Calculated properties

Within DFT (LDA), Ge₂SSe₂Te in No. 156 (lattice fixed to that of Zr₂SSe₂Te) is found to have a computed band gap of 0.00 eV.
Within hybrid DFT (HSE06), CsHS in P21/m (-1% biaxial strain in the (010) plane) is found to have a computed band gap of 4.28 eV.
Within DFT (r2SCAN), InGa5PAs5 in P3m1 is found to have a computed band gap of 0.58 eV.
HfSnS₄ in No. 156 was studied in vdW-DF-C09, where its computed band gap equals 0.88 eV.
A15 Nb₃Si was studied in HSE12s, where its computed band gap equals 0.00 eV. Measurements on it find a band gap of 0 eV (A15, a metal, no gap).
PbTiO₃ in No. 74 was studied in DD-RSH-CAM, where its computed band gap equals 3.15 eV.
Within r²SCAN+rVV10, Mg₂In₃AlO₈ in No. 166 is found to have a computed band gap of 2.82 eV.
Within hybrid DFT (HSE06), In₃GaP₃As in No. 6 (-2.25% (001) biaxial strain, out-of-plane dimension fixed) is found to have a computed band gap of 1.39 eV.
Y₂PtN₂ in No. 139 was studied in DFT (r2SCAN), where its computed band gap equals 0.00 eV.
Within HISS+SOC, ScNbSn in No. 129 is found to have a computed band gap of 0.00 eV.
BeZnSnPbP₄ in No. 82 was studied in hybrid DFT (HSE06), where its computed band gap equals 0.95 eV.
KO₂Cl in No. 63 was studied in DFT (LDA), where its computed band gap equals 2.06 eV.
Within DFT-PBEsol, Cs₂CuInCl₆ in No. 225 is found to have a computed band gap of 0.00 eV.
CsVF3 in Pm-3m was studied in HISS, where its computed band gap equals 6.10 eV.
Pb₃ZnSTe₃ in No. 160 was studied in mBEEF, where its computed band gap equals 1.06 eV.
Within DD-RSH-CAM, YBS3 in C2/m is found to have a computed band gap of 2.67 eV.
LiLuC₂O₆ in No. 148 was studied in hybrid DFT (HSE06), where its computed band gap equals 6.57 eV.
VNbC2 in P-6m2 was studied in HISS, where its computed band gap equals 0.00 eV.
Pd₂AuSn₂ in No. 12 was studied in rev-vdW-DF2, where its computed band gap equals 0.00 eV.
In₃AlP₂Sb₂ in No. 6 was studied in HSE12s, where its computed band gap equals 0.64 eV.
Within DFT (LDA), TiTa₇ in No. 123 is found to have a computed band gap of 0.00 eV.
Within HISS, YTiN2 in C2/m is found to have a computed band gap of 0.00 eV.
Within hybrid DFT (HSE06), Al₂Ga₂NAs₃ in No. 25 is found to have a computed band gap of 0.77 eV.
Within HISS+SOC, Al₃BP₄ in No. 25 is found to have a computed band gap of 1.99 eV.
BN in P-6m2 was studied in DD-RSH-CAM, where its computed band gap equals 6.92 eV. When BN (P-6m2) is measured, the optical gap is 6.04 eV (deep-UV cryogenic micro-photoluminescence of the exciton).
Within HISS, PdPt₂Cu in No. 123 is found to have a computed band gap of 0.00 eV.
W₂Ti in No. 65 was studied in DFT (r2SCAN), where its computed band gap equals 0.00 eV.
Within WC, MgLi₂SnTe₄ in No. 82 is found to have a computed band gap of 1.13 eV.
Within GW (G0W0 from HSE06), Ca₂SF₂ in No. 164 is found to have a computed band gap of 6.04 eV.
Mo2Ru3Al in P4/mmm was studied in hybrid DFT (HSE06), where its computed band gap equals 0.00 eV.
Within PBE0-1/3, In₃BSb₄ in No. 121 is found to have a computed band gap of 1.59 eV.
Ti₃N₄ in No. 12 (lattice fixed to that of Hf₃N₄) was studied in optB86b-vdW, where its computed band gap equals 0.44 eV. Experimentally, unstrained Ti3N4 (phase not stated) has an optical gap of 0.93 eV.